Simulation summary

## SrZnO2 (Pnma)
DD-RSH-CAM results
computed Eg (DD-RSH-CAM): 5.32 eV
measured: SrZnO2 (Pnma): band gap 3.95 eV (nanostructure, optical absorption edge)

## Fe4 Ir1(120) surface (I4/m)
r²SCAN results
surface energy σ: 2.70 J/m²